Simulation summary

Q: What does PBE give for ordered Rb0.5K0.5MgF3 (P4/mmm, #123)?
A: The theoretical band gap is 7.34 eV.

Q: What does PBEsol give for HfPtSi (Pnma, #62) (+3.6% biaxial strain parallel to (001))?
A: The mean atomic volume is 16.5 Å³/atom.
When unstrained HfPtSi (Pnma) is measured, the volume is 15.91 Å³/atom (diffraction).

Task: estimate the PBE result for IrNi3 (R-3m).
Answer: mean atomic volume 12.2 Å³/atom

Q: What does PBE give for Ba2IrO6Sr (Fm-3m, #225) (remark: not the ground state)?
A: The average DOS within approximately ±0.2 eV of the Fermi level is 0.187 states/eV per atom, the spin polarisation near the Fermi level is 27.03 % and the largest on-site spin moment is 1.515 Bohr magnetons.

Task: estimate the LDA result for CuO (P4/nmm).
Answer: mean atomic volume 10.9 Å³/atom
In the lab, CuO (C2/c) shows a volume of 10.13 Å³/atom (diffraction).

Q: What does PBE give for ordered Ga1.5Al0.5O3 (Cm, #8) (under uniaxial strain of -0.75% in the [001] direction)?
A: The m_e* is 0.26 m_e.

Q: What does PBEsol give for ordered Sc0.5Al0.5N (R-3m, #166)?
A: The mean atomic volume is 9.7 Å³/atom.

Task: estimate the PET-OMat-S (machine-learned potential) result for BiCu2S3 (P2_1/c, #14).
Answer: G_H 15.22 GPa and VRH-averaged elastic modulus E 41.52 GPa

Q: What does PBE+D3(BJ) give for Bi6S2Se3Te4 (Cm)?
A: The mean atomic volume is 29.8 Å³/atom.

Q: What does PBE give for In3PAsBi (Pm) (-1.6% biaxial strain in the (001) plane)?
A: The d_max from Bi to its first coordination shell is 2.916 Å and the strain perpendicular to the (001) plane is 0.959 %.

Q: What does PBEsol give for pyrite-type F2Mg (under 10 GPa pressure) (remark: without LO-TO splitting)?
A: The highest phonon wavenumber at q = 0 (without LO–TO splitting) is 520 cm^-1.
Experiment gives F2Mg (rutile, P42/mnm) at ambient pressure a highest zone-centre phonon of 511.2 cm⁻¹ (single crystal, 300 K, Raman spectroscopy).

Task: estimate the PBEsol result for OSeV (Cmmm, #65) (under uniaxial strain of -1.2% in the [100] direction).
Answer: average DOS within approximately ±0.2 eV of the Fermi level 0.509 states/eV per atom, spin polarisation near the Fermi level 68.61 %, largest on-site spin moment 1.092 Bohr magnetons, energy difference ΔE with respect to the unstrained lattice 2.198 meV atom⁻¹ and axial stress under uniaxial loading (tensile positive) -4.013 GPa

Task: estimate the PBEsol result for Ga5InN6 (Cm, #8) (-1% biaxial strain parallel to (001)).
Answer: m_e* 0.14 m_e

Task: estimate the PBE result for a 2D sheet of ordered PbSn0.5Ge0.5S2 (remark: doubtful: it includes the strain energy of another functional's geometry).
Answer: enthalpy of formation -0.36 eV/atom

Task: estimate the PBEsol result for MgO3Zn2 (Cm, #8) (Cm atomic arrangement with 50% mixed pairs).
Answer: mean atomic volume 11.8 Å³/atom

Q: What does GW (G0W0@PBE) give for CuAu-I Ga0.5Al0.5As?
A: The theoretical lowest direct bandgap is 1.947 eV.

Task: estimate the PW91 result for a 2D sheet of CaH2O2 (isotropic in-plane strain of +3%) (remark: without LO-TO splitting).
Answer: highest phonon wavenumber at q = 0 (without LO–TO splitting) 3864 cm^-1

Task: estimate the MACE-MPA-0 (machine-learned potential) result for wurtzite AsGa (P6_3mc, #186).
Answer: mean atomic volume 23.7 Å³/atom
Measurements on AsGa (F-43m) find a volume of 22.59 Å³/atom (diffraction).

Q: What does r2SCAN give for O5TaV (Pm, #6)?
A: The direction-averaged hole mass m_h (harmonic mean) is 1.923 m_e.

Task: estimate the LDA result for Ca2MnO6Ti (P4/mmm, #123) (under 12 GPa pressure) (remark: not the ground state).
Answer: volume change -5.004 %

Q: What does MACE-MPA-0 (machine-learned potential) give for La2O6TiV (P4/mmm, #123)?
A: The mean atomic volume is 12.4 Å³/atom.

Task: estimate the PBE+U result for Cs2FeO2 (Ibam, #72).
Answer: magnetic moment per atom 0.00 μB/atom

Q: What does AM05 give for NbO3Sr (Imma, #74)?
A: The average DOS within approximately ±0.2 eV of the Fermi level is 0.243 states/eV per atom.

Q: What does PBEsol give for AgCuNi2 (Amm2, #38)?
A: The mean atomic volume is 12.2 Å³/atom.